With DFT (LDA), we obtain for B20 PtAl [P213] an energy of formation of -1.1 eV/atom. In experiments on it, the formation enthalpy is -47.95 kcal/mol (298 K). Calculations on strontianite (SrCO3) [Pnma] with optB88-vdW yield an energy of formation of -2.5 eV/atom. Experimentally, it has a formation enthalpy of -1220.1 kJ/mol, or -2.5291 eV/atom (298 K). With HSEsol, we obtain for triclinic K2Mo2O7 [P-1] an energy of formation of -2.1 eV/atom. Calculations on tetragonal CeCoIn5 [P4/mmm] with revTPSS yield an energy of formation of -0.3 eV/atom. Calculations on calcite-type FeBO3 with DFT-HSE06 yield an energy of formation of -2.1 eV/atom. Calculations on monoclinic AuSe [C2/m] with vdW-DF3-opt2 yield an energy of formation of -0.1 eV/atom. In experiments on it, the formation enthalpy is -3.9 kJ/mol (β, 298 K). With revTPSS, we obtain for Ca3Fe2Si3O12 [Ia-3d] an energy of formation of -2.6 eV/atom. Experimentally, it has a formation enthalpy of -5770 kJ/mol, or -2.9901 eV/atom (andradite, 298 K, optimized from reaction equilibria, phase equilibria). With revPBE, we obtain for cubic Laves phase ZrCo2 an energy of formation of -0.3 eV/atom. Experimentally, it has a formation enthalpy of -107 kJ/mol (298 K, direct synthesis calorimetry). With DFT-PBE, we obtain for 211 MAX phase V2AlC an energy of formation of -0.5 eV/atom. Experiment gives V2AlC (P63/mmc) a formation enthalpy of -188.3 kJ/mol (298 K, from measured equilibrium temperature). With HSEsol, we obtain for Co3Al2Si3O12 [Ia-3d] an energy of formation of -2.6 eV/atom. Calculations on rhombohedral VCl3 [R-3] with DFT-HSE06 yield an energy of formation of -1.7 eV/atom. Measurements on it find a formation enthalpy of -580.8 kJ/mol, or -1.505 eV/atom (298 K, standard value quoted from the CRC Handbook). With HSEsol, we obtain for monoclinic Ag3VO4 [C2/c] an energy of formation of -1.2 eV/atom.